Computed values

Compound; Space group; System; Functional; Remark; Result; observed
TiW23Rh48; #6; -; r2SCAN; -; "shear modulus 148 GPa; Young's modulus 382 GPa"; -
LaAuO; #129; neutral vacancy on the oxygen sublattice (VO), O-rich; r2SCAN; -; defect formation energy 5.03 eV; -
lanthanum cobaltate; #15; -; HSE06; -; energy of formation -2.46 eV/atom; LaCoO3 (R-3c): formation enthalpy -1232 kJ/mol (powder, 298.15 K, acid solution calorimetry)
LiSnSbSe3; #156; -; HSE06; -; calculated band gap 0.37 eV; -
AgMg2AlS4; #31; -; r2SCAN; -; energy of formation -1.29 eV/atom; -
Hf2ZrN4; #227; (310) facet; r2SCAN; -; surface energy 1.63 J/m2; -
Ga4Cr2O9; P-3c1; -; r²SCAN+U; -; "largest atomic moment 2.42 μB; magnetisation 0.00 T; lead of parallel spins over the best other order -19.8 meV per magnetic atom"; -
Cs3Bi2I6Cl3; #164; (0001) facet; band alignment in G0W0 (on r²SCAN's bands); the crystal distorts in a learned potential; "ionisation energy by G0W0 7.16 eV; electron affinity by G0W0 3.72 eV; margin for making hydrogen at pH 7 by G0W0 0.31 eV; margin for making oxygen at pH 7 by G0W0 1.91 eV; limiting margin for splitting neutral water by G0W0 at the most stable face 0.31 eV"; -
CdZn4Te5; I-4; -; HSE06; -; calculated band gap 2.14 eV; -
Sr2MoO4; Cmce; (001) surface, on: cation; r²SCAN+U; with the H2O split; adsorption energy of H2O on a metal or metalloid ion -1.46 eV; -
V6OsSi; #200; (110) facet; r2SCAN; -; surface energy 3.16 J/m2; -
Hf5NiSb3; P63/mcm; -; PBEsol; -; "shear modulus 69 GPa; Young's modulus 177 GPa"; -
Zn5TeSe4; #82; -; DD-r²SCANH with spin-orbit coupling; -; excess of the least direct gap over the band gap by DD-r2SCANH 0.00 eV; -
LaSiTe3; #14; (011) facet; r²SCAN+rVV10; -; "semilocal electron affinity 3.41 eV; semilocal ionisation energy 5.07 eV"; -
L12 scandium trialuminide; #221; -; r2SCAN; -; energy of the cheapest swap of two unlike atoms 3.08 eV; -
Hf2Co3Ni4; #12; (11-1) facet; r2SCAN; -; surface energy 2.56 J/m2; -
KLiTe; #129; -; HSE06; -; calculated band gap 3.28 eV; -
NiRu; #123; -; r2SCAN; -; "shear modulus 128 GPa; Young's modulus 333 GPa"; -
monoclinic sodium metathioantimonite; #15; (111) facet; r2SCAN; -; surface energy 0.26 J/m2; -
LaPd2Ge; Pnma; (100) surface; r2SCAN; -; adsorption energy of H by r2SCAN -0.32 eV; -
Pr2MoC2; #136; -; r2SCAN; -; energy of formation -0.25 eV/atom; -
SrGe(PO4)2; #12; -; r²SCAN, with faces that a learned potential relaxed and DFT didn't; -; formation energy of a 5 nm particle, from slabs that a learned potential relaxed and DFT didn't -2.455 eV per atom; -
LiPd2Bi2; Immm; -; r2SCAN; -; energy of formation -0.35 eV/atom; -
Mg2MoO4; #61; -; r²SCAN+U; -; bulk modulus 167 GPa; -
Rb6Na4Tl12Pb; #204; -; r²SCAN+rVV10; -; "density 6.91 g/cm³; energy above competing phases -2 meV/atom; cohesive energy 1.97 eV/atom; states at Fermi level 0.21 per eV per atom"; -
KLa2Te3; #164; -; r²SCAN+rVV10; -; energy of formation -1.77 eV/atom; -
B27 titanium monosilicide; -; neutral vacancy on the titanium sublattice (VTi); r2SCAN; -; change of the net moment by a vacancy 0.00 μB; -
Ba3Ru2O9; #167; (01-12) facet; r2SCAN; -; surface energy 0.39 J/m2; -
MgBeSn2As4; #82; gallium atom occupying a tin lattice site (GaSn); a hydrogen-like model (on r²SCAN+rVV10's band mass); a hydrogen-like estimate; "defect's deepest level, from the nearer band edge 0.04 eV; Ga's acceptor level above the valence-band top 0.04 eV"; -
Cr3Si-type Nb3Si; -; -; r2SCAN; -; volume 16.6 Å³/atom; Nb3Si (Pm-3m): volume 18.79 Å³/atom (diffraction)
Be4TeO7; #216; -; a calculation of effective masses (r²SCAN on HSE06's structure, without spin-orbit coupling); -; "holes' least distance to the next band, among the states near their edge 0.00 eV; hole mass in the lightest direction 2.57 mₑ; hole mass in the heaviest direction 2.57 mₑ; distance from the holes' edge to the other spin's 0.00 eV; holes' distance to the next band at their edge 0.00 eV"; -
ZnGaAlO4; #74; (013) facet; r2SCAN; may be polar; surface energy 1.73 J/m2; -